{"formula": "AsNbS4", "sg": "I-4", "xc": "MACE-MPA-0 (machine-learned potential)", "remark": "without LO-TO splitting", "top optical phonon [cm-1]": 374}
{"formula": "ordered Cd0.8Hg0.2S", "sg": "Imm2", "case": "+3% biaxial strain in the (001) plane, other dimensions held", "xc": "PBEsol", "remark": "without LO-TO splitting", "top optical phonon [cm-1]": 266}
{"formula": "monoclinic NaOH", "sg": "P21/m", "case": "-1.5% uniaxial strain along [010]", "xc": "PBEsol", "remark": "without LO-TO splitting", "top optical phonon [cm-1]": 3754}
{"formula": "ordered Sc0.5In0.5N", "sg": "R-3m", "xc": "PW91", "remark": "without LO-TO splitting", "top optical phonon [cm-1]": 564}
{"formula": "barium strontium titanium oxide (BaSrTi2O6)", "sg": "P4mm", "xc": "PBE", "remark": "without LO-TO splitting", "top optical phonon [cm-1]": 721}
{"formula": "As2B3P", "sg": "Imm2", "xc": "PET-MAD-S 1.6 (machine-learned potential)", "remark": "without LO-TO splitting", "top optical phonon [cm-1]": 756}
{"formula": "zinc oxide (ZnO)", "case": "freestanding sheet", "xc": "PBEsol", "remark": "without LO-TO splitting", "top optical phonon [cm-1]": 408}
{"formula": "3R-MoS2", "case": "+3.6% uniaxial strain along [11-20]", "xc": "PET-OMat-S+D3(BJ) (machine-learned potential)", "remark": "without LO-TO splitting", "top optical phonon [cm-1]": 447, "expt.": "unstrained MoS2 (P63/mmc): highest zone-centre phonon 470 cm⁻¹ (300 K, infrared reflectivity)"}
{"formula": "trigonal Te", "xc": "PET-OMat-S (machine-learned potential)", "remark": "without LO-TO splitting", "top optical phonon [cm-1]": 134, "expt.": "highest zone-centre phonon 142 cm⁻¹ (crystalline tellurium, Raman scattering)"}
{"formula": "As2In3P", "sg": "Imm2", "xc": "PBEsol", "remark": "without LO-TO splitting", "top optical phonon [cm-1]": 306}
{"formula": "strontium calcium manganese oxide (SrCaMn2O6)", "sg": "Fm-3m", "xc": "MACE-MPA-0 (machine-learned potential)", "remark": "not the ground state; without LO-TO splitting", "top optical phonon [cm-1]": 548}
{"formula": "manganese zinc oxide (MnZn5O6)", "sg": "Cm", "xc": "MACE-MPA-0 (machine-learned potential)", "remark": "not the ground state; without LO-TO splitting", "top optical phonon [cm-1]": 505}
{"formula": "La2Ag2Hf3O10", "sg": "I4/mmm", "xc": "MACE-MPA-0+D3(BJ) (machine-learned potential)", "remark": "without LO-TO splitting", "top optical phonon [cm-1]": 756}
{"formula": "ordered In0.5Al0.5N", "sg": "P3m1", "case": "+1% biaxial strain in the (0001) plane, other dimensions held", "xc": "PBEsol", "remark": "without LO-TO splitting", "top optical phonon [cm-1]": 690}
{"formula": "Ag2Ba2CS", "sg": "P-6m2", "xc": "PET-OMAD-S (machine-learned potential)", "remark": "without LO-TO splitting", "top optical phonon [cm-1]": 238}
{"formula": "IrRh", "sg": "P4/mmm", "case": "-2.25% biaxial strain in the (001) plane, other dimensions held", "xc": "PBE", "remark": "without LO-TO splitting", "top optical phonon [cm-1]": 229}
{"formula": "tin sulfide (SnS2)", "case": "freestanding sheet, +3% biaxial strain in its plane", "xc": "PBEsol+D3(BJ)", "remark": "without LO-TO splitting", "top optical phonon [cm-1]": 345}
{"formula": "BaO3Si", "sg": "Amm2", "xc": "rigid-ion Morse (force field)", "remark": "without LO-TO splitting", "top optical phonon [cm-1]": 853}
{"formula": "LaYRh6Sn4 intermetallic", "sg": "P6/mmm", "xc": "PET-OMat-S (machine-learned potential)", "remark": "without LO-TO splitting", "top optical phonon [cm-1]": 271}
{"formula": "calcium aluminum hafnium oxide (CaAl2HfO6)", "sg": "P4/mmm", "xc": "PBEsol", "remark": "without LO-TO splitting", "top optical phonon [cm-1]": 851}
{"formula": "CsCl-type AlRu", "xc": "SCAN", "remark": "without LO-TO splitting", "top optical phonon [cm-1]": 338}
{"formula": "BaCd3S4", "sg": "Pm-3m", "xc": "MACE-MPA-0 (machine-learned potential)", "remark": "without LO-TO splitting", "top optical phonon [cm-1]": 307}
{"formula": "AsB", "sg": "P63/mmc", "case": "+1% biaxial strain in the (0001) plane", "xc": "rev-vdW-DF2", "remark": "without LO-TO splitting", "top optical phonon [cm-1]": 781, "expt.": "unstrained AsB (zinc blende, F-43m): highest zone-centre phonon 698 cm⁻¹ (single crystal, 294 K, Raman spectroscopy)"}
{"formula": "BN", "case": "freestanding sheet", "xc": "r2SCAN", "remark": "without LO-TO splitting", "top optical phonon [cm-1]": 1362}
{"formula": "2H-TaS2", "sg": "P63/mmc", "case": "at 6 GPa", "xc": "PBE+D3(BJ)", "remark": "without LO-TO splitting", "top optical phonon [cm-1]": 421, "expt.": "TaS2 (2H, P63/mmc) at ambient pressure: highest zone-centre phonon 404 cm⁻¹ (single crystal, 300 K, Raman spectroscopy)"}
{"formula": "Sn2CdSeTe2", "sg": "P3m1", "xc": "SevenNet-0 (machine-learned potential)", "remark": "without LO-TO splitting", "top optical phonon [cm-1]": 157}
{"formula": "beta-SnS", "sg": "Cmcm", "case": "-1.6% uniaxial strain along [001]", "xc": "rev-vdW-DF2", "remark": "without LO-TO splitting", "top optical phonon [cm-1]": 233}
{"formula": "CaZn2P2", "sg": "P-3m1", "case": "+1.5% biaxial strain in the (10-10) plane", "xc": "MACE-MPA-0+D3(BJ) (machine-learned potential)", "remark": "without LO-TO splitting", "top optical phonon [cm-1]": 291}
{"formula": "ordered Sn0.5Si0.5O2", "sg": "Cmmm", "xc": "rigid-ion Morse (force field)", "remark": "without LO-TO splitting", "top optical phonon [cm-1]": 939}
{"formula": "ordered Ta0.5Nb0.5N", "sg": "P3m1", "xc": "PET-OMat-S (machine-learned potential)", "remark": "without LO-TO splitting", "top optical phonon [cm-1]": 665}
{"formula": "aluminum arsenide (AlAs)", "case": "-0.5% biaxial strain in the (001) plane", "xc": "GFN1-xTB (tight binding)", "remark": "without LO-TO splitting", "top optical phonon [cm-1]": 341, "expt.": "unstrained AlAs (zinc blende, F-43m): highest zone-centre phonon 363 cm⁻¹ (Raman)"}
{"formula": "Na5LiSe6", "sg": "Amm2", "xc": "PET-OMat-S (machine-learned potential)", "remark": "doubtful; without LO-TO splitting", "top optical phonon [cm-1]": 226}